Computed values

v2-sregTM predicts that a two-dimensional crystal of ZrSn3Se8 (zirconium tin selenide) has an ionization potential of 5.97 eV. Measurements on NbO (Pm-3m) find a band gap of 0 eV (a metal, no gap). LDA (VWN) predicts that NbO (niobium oxide) (P-6m2) has a calculated energy gap of 0.00 eV. Experimentally, unstrained PbO2 (Pbcn) has a volume of 13.49 Å³/atom (diffraction). GGA-PBEsol predicts that alpha-PbO2 (Pbcn) (+1.6% uniaxial strain along [001]) has a volume per atom of 13.8 Å³/atom. HSE predicts that Cd5Hg3S8 (P3m1) (P3m1 order with 12% unlike pairs) has a calculated minimum direct energy gap of 0.943 eV and a median optical excitation energy of 5.659 eV.